First-principles data

Compound  Symmetry  Case  Theory  Remark  Result  experiment
Au5Cd  P-62m  constrained to the Au5Zn lattice  r2SCAN+D4  -  density of states N(E) averaged over approximately E_F ± 0.2 eV 0.258 states/eV per atom  -
SrRu2Ga2  I4/mmm  -  DFT (LDA)  -  mean atomic volume 18.1 A^3/atom  -
In2PAs  Pm  under biaxial strain of +1.5% in the (100) plane  DFT-r2SCAN  -  energy difference ΔE with respect to the unstrained lattice 4.385 meV atom⁻¹; mean biaxial stress (tension positive) 1.716 GPa  -
ReTe2Cl12  P-1  -  rev-vdW-DF2  -  maximum local spin moment 2.189 μ_B  -
Sr3Mg2Ag2Bi4  P-3m1  +1.2% biaxial strain in the (0001) plane  SCAN0  -  computed electronic band gap 0.50 eV  -
C6H12S2  P-1  at 1 GPa  GW (G0W0@HSE06)  -  computed direct gap E_g,dir 5.198 eV  -
Sc5PdSn4  P4/mmm  -  DFT-PBEsol  without LO-TO splitting  highest Γ-point phonon frequency 235 cm^-1  -
HfTaSe4  P-3m1  under biaxial strain of +1% in the (0001) plane  rev-vdW-DF2  -  mean atomic volume 23.6 A^3/atom  -
RuCuAl4  C2/m  -  DFT-PBEsol  -  density of states N(E) averaged over approximately E_F ± 0.2 eV 0.223 states/eV per atom  -
Fe5GaZn2  P4/mmm  -  DFT-PBEsol  -  density of states N(E) averaged over approximately E_F ± 0.4 eV 0.642 states/eV per atom; spin polarization P close to the Fermi level -41.49 %; maximum local spin moment 2.259 μ_B  -
BaSr2Zn3O6  C2  -  MACE-MPA-0 (machine-learned potential)  -  isotropic shear modulus μ (Hill approximation) 29.13 GPa; Hill Young's modulus E_H 78.16 GPa; Poisson's ratio (Hill) 0.342; aggregate compressional wave velocity V_P 4.879 km s⁻¹; transverse wave speed c_T in a polycrystalline solid 2.392 km s⁻¹; Debye temperature from elastic constants 314.6 K  -
Cd2Zn3Te5  I-4m2  -  PET-OMat-S (machine-learned potential)  -  C44 24.88 GPa; Poisson's ratio (Hill) 0.300; aggregate compressional wave velocity V_P 3.403 km s⁻¹; transverse wave speed c_T in a polycrystalline solid 1.820 km s⁻¹; Debye temperature from elastic constants 190.3 K  -
GaSe (gallium monoselenide)  Pnnm  -  DFT-PBEsol  -  median optical excitation energy 3.478 eV  -
RuP4 (ruthenium tetraphosphide)  C222_1  -  DFT-HSE06  -  mean atomic volume 15.3 A^3/atom  RuP4 (P-1): volume 15.44 Å³/atom (diffraction)
Ba2Pb4HfO8  I4/mmm  -  DFT-r2SCAN  -  computed direct gap E_g,dir 1.238 eV  -
TaMoIr2Co4  Cmmm  +1.5% [001] uniaxial strain  DFT-r2SCAN  -  density of states N(E) averaged over approximately E_F ± 0.2 eV 0.451 states/eV per atom; spin polarization P close to the Fermi level -36.39 %; maximum local spin moment 0.888 μ_B  -
Ga5Al3Se5S3  P3m1  at 3 GPa  r2SCAN+D3(BJ)  -  mean atomic volume 21.8 A^3/atom  -
TaNbCo4  P6_3mc  ferromagnetic  BEEF-vdW  doubtful  mean atomic volume 12.8 A^3/atom  -
KAgGe2H6  Pm  -  vdW-DF3-opt2  doubtful: it relaxed to a cell whose proportions differ from the given one's by over 8%  E_f 0.07 eV atom⁻¹  -
Nb3VS10  Pm  -  DFT-r2SCAN  -  m_e* 1.32 m_e  -
Mg3Y2O6  R3m  -  DFT-PBEsol  -  m_e* 0.47 m_e  -
Ga2BNAs2  P3m1  -  PET-OMat-S (machine-learned potential)  -  isotropic shear modulus μ (Hill approximation) 54.23 GPa; Hill Young's modulus E_H 136.3 GPa; C11 152.8 GPa; C12 49.20 GPa; C13 57.82 GPa; C33 221.8 GPa  -
V6GaRh  Pm-3  -  DFT-PBEsol  -  computed electronic band gap 0.00 eV  -
BaGe4O9 (barium tetragermanate)  P321  under biaxial strain of +0.8% in the (11-20) plane  DFT-PBEsol  -  static k value 12.0  -